DFT results

At the MACE-MPA-0 (machine-learned potential) level, CdZnGe₂P₃As in P1, #1 shows a V/N of 23 A^3/atom.

According to DFT (PBEsol), Cd4SSe2Te in P3m1 has a V/N of 29 A^3/atom.

According to DFT (r2SCAN), Ni₂RhLa₂ in Immm, #71 has a V/N of 20 A^3/atom.

According to PET-MAD-S 1.6 (machine-learned potential), Mg2AsP7 in P1 (+2% biaxial strain in the (001) plane) has a V/N of 21 A^3/atom.

According to CAM-B3LYP, ZnPdF₄ in I4̄, #82 (remark: doubtful: it relaxed to a cell whose proportions differ from the given one's by over 8%) has a V/N of 16 A^3/atom.

At the HSE06+D3(BJ) level, GeBiTe₂Se in C2, #5 shows a V/N of 30 A^3/atom.

In the lab, unstrained Bi2O3 (P21/c) shows a volume of 16.51 Å³/atom (diffraction). At the CHGNet 0.3.0+D3(BJ) (machine-learned potential) level, alpha-Bi₂O₃ in P2₁/c, #14 (biaxial ε_∥ = +0.8%, (001) plane) (remark: doubtful: it relaxed to a cell whose proportions differ from the given one's by over 8%) shows a V/N of 16 A^3/atom.

According to SG4, Hg2ZnSeTe2 in Imm2 (at 6 GPa) has a V/N of 27 A^3/atom.

At the DFT (PBEsol) level, FeK₂GeTe₄ in I4̄2m, #121 (-0.5% uniaxial strain parallel to [001]) shows a V/N of 31 A^3/atom.

In the lab, unstrained CaO (Fm-3m) shows a volume of 13.97 Å³/atom (293 K, diffraction). According to DFT (PBEsol), rock-salt CaO in Fm3̄m, #225 (+1.6% uniaxial strain parallel to [110]) has a V/N of 14 A^3/atom.

At the DFT-LDA level, Sn₃S₂Se₄ in P3̄m1, #164 (biaxial ε_∥ = +1.5%, (0001) plane) (remark: doubtful: it relaxed to a cell whose proportions differ from the given one's by over 8%) shows a V/N of 24 A^3/atom.

According to DFT-LDA, In2Ga3N5 in I-4m2 has a V/N of 13 A^3/atom.